At the r2SCAN level, AlGaScN3 (Imm2) shows an average volume per atom of 9.8 A^3/atom.
According to SCAN, SnNi (P6_3/mmc) has a mean density of states in a window of roughly ±0.2 eV centred on EF of 0.492 states/eV per atom and a Fermi-surface average of vF of 7.321 10⁵ m/s.
According to HSE12, Sc3LaS4 (Pm-3m) (-1.5% (001) biaxial strain) has a lowest zone-center optical phonon frequency (negative if imaginary) of 92.30 cm-1.
According to PET-MAD-S 1.6 (machine-learned potential), WTi2Ta3 (Cmmm) (remark: without LO-TO splitting) has an ω_max(Γ) of 212 cm-1.
According to PET-OMat-S (machine-learned potential), CoBaF6 (R-3m) has a lowest zone-center optical phonon frequency (negative if imaginary) of 59.51 cm-1.
At the PBEsol level, In3Ni2 (P-3m1) (-1.6% uniaxial deformation along [11-20]) shows a mean density of states in a window of roughly ±0.2 eV centred on EF of 0.328 states/eV per atom, an E_strain of 1.605 meV atom⁻¹ and a uniaxial stress (+ tensile, − compressive) of -1.961 GPa.
According to WC, CdNaCs2F6 (Fm-3m) (+3.6% (001) biaxial strain) has a mean density of states in a window of roughly ±0.2 eV centred on EF of 0.865 states/eV per atom.
At the r2SCAN level, Hg2PdRb2Cl8 (C2/m) shows a lowest zone-center optical phonon frequency (negative if imaginary) of 19.05 cm-1, a mean electronic dielectric constant ε∞ of 3.193 and a long-wavelength index of refraction (isotropic average) of 1.787.
At the MEAM (force field) level, NiV5 (Cmmm) (at 4.5 GPa) shows a lowest zone-center optical phonon frequency (negative if imaginary) of 123.6 cm-1.
At the HSE06 level, PtNiV6 (Pm-3) (constrained to the Ta6NiPt lattice) (remark: without LO-TO splitting) shows an ω_max(Γ) of 208 cm-1.
According to r2SCAN+rVV10, ZnScRbCl6 (P312) has an average volume per atom of 28.5 A^3/atom.
According to r2SCAN+rVV10, ordered Hf0.75Ti0.25N (Cmmm) has a mean density of states in a window of roughly ±0.2 eV centred on EF of 0.359 states/eV per atom.
At the BEEF-vdW level, TiNbSi2As2 (P4mm) shows a ΔEf of -0.58 eV/atom.
According to PET-OMAD-S+D3(BJ) (machine-learned potential), ordered Mg0.25Cd0.5Hg0.25Se (Pmm2) has an average volume per atom of 26.9 A^3/atom.
At the HSE06 level, Sn4Ag (I4/mmm) (remark: without LO-TO splitting) shows an ω_max(Γ) of 109 cm-1.
According to PET-MAD-S 1.6 (machine-learned potential), ZrSe (P-6m2) (on the lattice of ZrTe) (remark: without LO-TO splitting) has an ω_max(Γ) of 178 cm-1.
At the HSE06 level, YAg5 (P4/mmm) (remark: without LO-TO splitting) shows an ω_max(Γ) of 144 cm-1.
At the mBJ level, ordered Sc0.5In0.5N (R-3m) shows a harmonic mean of the directional hole effective masses of 0.489 mₑ.
At the LDA (VWN) level, Pd2AuIn (P4/mmm) shows a mean density of states in a window of roughly ±0.2 eV centred on EF of 0.173 states/eV per atom and a Fermi-surface average of vF of 6.271 10⁵ m/s.
At the HSE06 level, ordered In0.8Ga0.2As0.2Sb0.8 (Imm2) (-2.4% (001) biaxial strain) shows a calculated energy gap of 0.23 eV.
At the PBEsol level, SrCa2O3 (Immm) shows a bulk elastic modulus of 88 GPa.
At the LDA level, fluorite-type LaH2 (Fm-3m) (+3% biaxial strain in the (110) plane, other dimensions held) shows a calculated energy gap of 0.00 eV. Experiment gives unstrained LaH2 (Fm-3m) a band gap of 0 eV (metallic, no gap).
At the PET-MAD-S 1.6+D3(BJ) (machine-learned potential) level, ordered Cd0.625Hg0.375S (P3m1) (-2% (0001) biaxial strain) shows a lowest zone-center optical phonon frequency (negative if imaginary) of 14.17 cm-1.
At the rigid-ion Morse (force field) level, ordered Mg0.8Zn0.2O (R-3m) (+0.8% (0001) biaxial strain) shows an E_strain of 1.305 meV atom⁻¹ and an avg. in-plane stress (+ = tension) of 2.735 GPa.